compound & symmetry & case & functional & remark & cell volume per atom [Å^3/atom] & experiment \\
\hline
C54 RuAl2 & - & uniaxial strain ∥ [100]: -2% & r²SCAN & - & 13.6 & - \\
NbN & Fm-3m & - & rev-vdW-DF2 & - & 10.7 & volume = 10.50 Å³/atom (diffraction) \\
MgTiO3 & P4mm & - & SCAN & - & 12.3 & MgTiO3 (R-3): volume = 10.25 Å³/atom (diffraction) \\
Hf2ZrTiO8 & C222 & (001) in-plane biaxial strain of +1.5% & PET-MAD-S 1.6+D3(BJ) (machine-learned potential) & - & 13.5 & - \\
LaAl2Ge2 & P-3m1 & (0001) in-plane biaxial strain of -0.75% & PET-MAD-S 1.6 (machine-learned potential) & - & 22.2 & unstrained LaAl2Ge2 (P-3m1): volume = 22.43 Å³/atom (diffraction) \\
YIn2AlN4 & I4/mmm & at 2 gigapascals & r²SCAN & - & 12.1 & - \\
Ge3P4 & P63/m & - & r²SCAN & - & 23.6 & - \\
MgNa2SnSe4 & C2/m & - & PET-OMAD-S (machine-learned potential) & - & 23.2 & - \\
Sn3SiC4 & P-43m & (001) in-plane biaxial strain of +1.6% & PBE+D3 & - & 15.0 & - \\
Cr4Zr2Si5 & Ibam & - & GGA-PBE & - & 13.8 & volume = 13.99 Å³/atom (diffraction) \\
HgCuAl2O4 & P-6m2 & - & GGA-PBE & - & 11.6 & - \\
Cu3NbSe3S & R3m & (11-20) in-plane biaxial strain of -1% & r²SCAN & - & 21.9 & - \\
PtPd2NiGe4 & Pm & - & GGA-PBE & - & 16.0 & - \\
Co & Fm-3m & - & PET-OMat-S (machine-learned potential) & - & 10.9 & volume = 11.13 Å³/atom (291 K, diffraction) \\
MnLaYO4 & I4mm & - & SevenNet-0 (machine-learned potential) & doubtful: it relaxed to a cell whose proportions differ from the given one's by over 8% & 14.0 & - \\
TlInTe5 & C2 & - & GGA-PBEsol & - & 33.4 & - \\
SiWO5 & I4mm & - & LDA+U & - & 14.6 & - \\
Sr3Ru2O5Br2 & I4/mmm & (001) in-plane biaxial strain of -3% & PET-OMAD-S (machine-learned potential) & - & 17.0 & - \\
SmMn2BSi & Cmcm & - & GGA-PBE & - & 14.7 & - \\
ZrSi & Cmmm & - & r²SCAN & - & 18.3 & ZrSi (Cmcm): volume = 17.49 Å³/atom (diffraction) \\
Ir4Ni4Ge3Si5 & Pm & - & MACE-MPA-0 (machine-learned potential) & - & 14.0 & - \\
K2CuSbCl6 & Fm-3m & - & PET-OMat-S (machine-learned potential) & - & 27.6 & - \\
Sr2SbCl & P3m1 & - & PET-OMat-S (machine-learned potential) & - & 40.6 & - \\
Cs2MoNaF6 & Fm-3m & - & GGA-PBE & - & 18.2 & - \\
TiCrN2 & P3m1 & uniaxial strain ∥ [0001]: -0.75% & GGA-PBE & - & 11.5 & - \\
K4InTaCl12 & R-3m & - & GGA-PBEsol & - & 28.3 & - \\
PbSi2 & C2/m & - & DFT-LDA & - & 24.3 & - \\
H2SiMoO6 & R-3 & - & GGA-PBE & - & 7.7 & - \\
ScAlN2 & Pmmn & - & MACE-MPA-0 (machine-learned potential) & - & 10.1 & - \\
anti-Ruddlesden-Popper Ba4Sb2O & I4/mmm & uniaxial strain ∥ [110]: -1.5% & MACE-MPA-0 (machine-learned potential) & - & 36.9 & unstrained Ba4Sb2O (I4/mmm): volume = 33.55 Å³/atom (diffraction) \\
NbMoTiVSi4 & Pmm2 & -2.4% biaxial strain in the (010) plane & GGA-PBEsol & - & 14.0 & - \\
Ga2AlP3 & P3m1 & - & GGA-PBE & - & 20.8 & - \\